First-principles data

[HSE] ScAl2InO6 [R3]: computed band gap E_g = 5.24 eV
[HSE] orthorhombic ordered Si₀.₅Ge₀.₃Sn₀.₂ [Imm2]: computed band gap E_g = 0.53 eV
[HSE03] BeSiP₂, (112̄0)-oriented film, approximately 11 Å thick, indexed in the unit cell of the ordered structure: computed band gap E_g = 0.61 eV
[GGA-PBEsol] (0001)-oriented rhombohedral intermetallic Ta₂WCo₉ surface [R3̄m], 6.1 Å thin film: computed band gap E_g = 0.00 eV
[HSE06@PBE] monoclinic GeWO₅ [Cm]: computed band gap E_g = 4.02 eV
[r²SCAN] cubic ordered Sr₀.₅Ca₀.₅TiO₃ [Fm3̄m]: computed band gap E_g = 2.29 eV
[GGA-PBE] (101̄0)-oriented hexagonal ordered Ge₀.₇₅Si₀.₂₅ surface [P6₃mc], d_slab = 13.9 Å, hydrogen termination: computed band gap E_g = 0.63 eV
[GGA-PBE] rhombohedral gallium aluminum oxide GaAlO₃ [R32]: computed band gap E_g = 3.78 eV; vs measured: GaAlO3 (alloy, R-3c): band gap 6.45 eV (film, XPS energy-loss onset)
[r²SCAN] NaSbSSe [R3m], (11-20) surface, 10.2 Å film: computed band gap E_g = 1.26 eV
[PBE+D3(BJ)] SnHgSe2 [Cm], sheet, 2 layers: computed band gap E_g = 0.82 eV
[HSE06@PBE] monoclinic rubidium gold chloride RbAuCl₃ [C2/m]: computed band gap E_g = 1.48 eV
[GGA-PBE] ZnGeN2 [P3m1]: computed band gap E_g = 0.00 eV; vs measured: ZnGeN2 (Pna21): band gap 3.4 eV (vapor-liquid-solid grown, photoluminescence)